{"formula": "CrHgO6Te", "sg": "#149", "xc": "DFT (r2SCAN)", "average volume per atom [Å³/atom]": 12.4}
{"formula": "CaCd2Te3", "sg": "#9", "xc": "hybrid DFT (HSE06)", "theoretical smallest valence-to-conduction band separation at the same k-point [eV]": 2.30}
{"formula": "Cd(H2PO2)2", "sg": "C2/c", "xc": "r2SCAN+rVV10", "elastic shear modulus [GPa]": 9, "Young modulus [GPa]": 24}
{"formula": "Se4SrY2", "sg": "#62", "xc": "evGW0 from r2SCAN", "lowest direct quasiparticle bandgap at the evGW₀ level [eV]": 3.06}
{"formula": "AgGaMg2Se4", "sg": "#31", "xc": "hybrid DFT (HSE06)", "theoretical smallest valence-to-conduction band separation at the same k-point [eV]": 2.60}
{"formula": "silver metatitanate", "sg": "#15", "xc": "HSEsol", "average volume per atom [Å³/atom]": 13.1, "experiment": "volume 13.18 Å³/atom (diffraction)"}
{"formula": "BaO3Zn2", "sg": "#71", "case": "temperature: 300", "xc": "Boltzmann equation in the hybrid HSE06", "direction-averaged lattice thermal conductivity κ_lat at 300 K from the HSE06 phonon BTE [W/m-K]": 3.85, "κL along the lowest-κ direction at 300 K (HSE06, BTE) [W/m-K]": 3.73, "ratio of maximum to minimum directional lattice thermal conductivity at 300 K from the Boltzmann transport equation with HSE06": 1.10, "HSE06-BTE average phonon linewidth normalized by frequency at 300 K [%]": 5.05, "proportion of lattice thermal conductivity due to interband phonon tunnelling at 300 K (Boltzmann transport, HSE06) [%]": 11.03}
{"formula": "stannic selenide", "sg": "#166", "xc": "full matrix elements in PBEsol, on HSE06's bands", "mobility of electrons from a full-matrix-element calculation [cm² V⁻¹ s⁻¹]": 140}
{"formula": "La4SSb3", "sg": "#13", "xc": "r2SCAN+rVV10", "average volume per atom [Å³/atom]": 32.4}
{"formula": "Ag2Ca3Ga9", "sg": "#71", "xc": "DFT (r2SCAN)", "average volume per atom [Å³/atom]": 19.2}
{"formula": "Sr3WO6", "sg": "P21/c", "xc": "hybrid DFT (HSE06)", "theoretical smallest valence-to-conduction band separation at the same k-point [eV]": 4.74, "theoretical Eg^SOC [eV]": 4.50}
{"formula": "(221) trimanganese silicide surface", "sg": "#223", "xc": "DFT (r2SCAN)", "work function [eV]": 4.16}
{"formula": "ordered Cd0.25Zn0.75O", "sg": "#156", "xc": "hybrid DFT (HSE06)", "κph(300 K) along a from HSE06 Boltzmann transport calculations [W/m-K]": 19.50, "lattice thermal conductivity along the b axis at 300 K from the Boltzmann transport equation with HSE06 [W/m-K]": 19.50, "lattice thermal conductivity along the c axis at 300 K (BTE, HSE06) [W/m-K]": 10.92, "phonon MFP at 50% of cumulative κL at 300 K from the HSE06 Boltzmann transport equation [nm]": 59.3, "isotropic average of κl at 300 K in the absence of isotopic disorder (HSE06 Boltzmann transport calculation) [W/m-K]": 17.66, "relative weight of the four-phonon channel in the scattering of phonons that carry heat, from HSE06-based Boltzmann transport at 300 K [%]": 11.2}
{"formula": "Co3GdSi2", "sg": "#74", "xc": "DFT (r2SCAN)", "incompressibility [GPa]": 179}
{"formula": "CaAl4O7", "sg": "C2/c", "xc": "DFT (r2SCAN)", "r2SCAN-calculated ε_inf": 2.68}
{"formula": "As3Ga3In2S3", "sg": "#25", "xc": "r2SCAN+rVV10", "average volume per atom [Å³/atom]": 24.5}